DFT results

* hexagonal ScKO2 (P63/mmc, No. 194): HSE06 hybrid DFT computed energy gap 5.42 eV
* Cd3HgS2Se2 (R3m): r2SCAN+rVV10+SOC conduction-band effective mass 0.07 m0
* Sc2SiO5 (Cmc21): DFT (PBEsol) enthalpy of formation -3.28 eV/atom
* monoclinic Zn3MgSeTe2S (Pm, No. 6): PET-OMat-S (machine-learned potential) average volume per atom 26.7 Å³ per atom
* chalcopyrite MgSiP2 (I-42d): r2SCAN meta-GGA volumetric mass density 2.285 g/cc, average nearest-neighbour interatomic distance 2.323 Å, lattice constant a 5.713 Å, lattice constant c 10.18 Å, average Mg-site bond length (4 nearest neighbors) 2.541 Å [experiment: density 2.29 g/cm³ (chalcopyrite, from lattice constants), a = 5.718 Å (chalcopyrite, 298 K)]
* BiGaO3 (R3c): HSE06 hybrid DFT computed smallest direct gap 4.466 eV
* tetragonal CaRb2Cl2I2 (I4/mmm, No. 139), +2% biaxial strain in the (001) plane: DFT (PBEsol) computed smallest direct gap 4.022 eV
* tetragonal SnCoAg2S4 (I-42m, No. 121): SevenNet-l3i5 (machine-learned potential) average volume per atom 23.0 Å³ per atom
* RaCaBr4 (C2/m): r2SCAN meta-GGA average volume per atom 35.6 Å³ per atom
* thortveitite (scandium disilicate) (C2/m, No. 12), at 6 GPa: DFT (PBEsol) (remark: without LO-TO splitting) highest optical phonon frequency at Γ 1164 1/cm
* orthorhombic W4C3 (Cmmm, No. 65): PET-MAD-S 1.6 (machine-learned potential) enthalpy of formation 0.07 eV/atom
* antifluorite dimagnesium carbide, +3% biaxial strain in the (001) plane, other dimensions held: r2SCAN meta-GGA (remark: without LO-TO splitting) highest optical phonon frequency at Γ 386 1/cm
* monoclinic PtTe5 (P2/m, No. 10), +1.12% shear strain between [010] and [100]: HSEsol computed energy gap 0.00 eV
* orthorhombic SiO2 (silica) (C2221, No. 20): r2SCAN meta-GGA shear modulus (VRH average) 27.67 GPa, E_Hill 56.90 GPa, VRH Poisson's ratio 0.028, polycrystalline longitudinal sound velocity 5.061 km s⁻¹, vt (polycrystal) 3.526 km s⁻¹ [experiment: SiO2 (amorphous): shear modulus 31.1 GPa, Young's modulus 73 GPa (bulk), Poisson's ratio 0.17, transverse speed of sound 3764 m/s (293 K, fused silica); SiO2 (amorphous, fused quartz): longitudinal speed of sound 5.96 km/s]
* orthorhombic Cu2Rb2OSe (Amm2, No. 38): DFT-LDA computed smallest direct gap 1.068 eV
* hcp gold, +1% uniaxial strain along [11-20]: HSE06 hybrid DFT computed energy gap 0.00 eV [experiment: unstrained Au (Fm-3m): band gap 0 eV (a metal, no gap)]